| formula | symmetry | observed | method | result |
|---|---|---|---|---|
| V2MoSe6 | C2/m | - | r²SCAN+rVV10 | net magnetic moment 0.00 μB per atom |
| Ba2Ag4O3 | C2/m | - | r2SCAN | net magnetic moment 0.00 μB per atom |
| SiNBr | P21/c | - | G₀W₀@r²SCAN (with r²SCAN's spin-orbit coupling added) | computed least direct gap by G0W0 with spin-orbit coupling 6.73 eV; computed excess of the least direct gap over the band gap by G0W0 with spin-orbit coupling 0.00 eV |
| ScFe2 | Fd-3m | ScFe2 (P63/mmc): saturation moment per atom = 0.7733 μB (powder, 4 K, magnetometry) | r2SCAN | largest atomic moment 2.46 μB; magnetisation 0.89 T; size of the spin polarisation at Fermi level 30 %; lead of parallel spins over the best other order 151 meV per magnetic atom |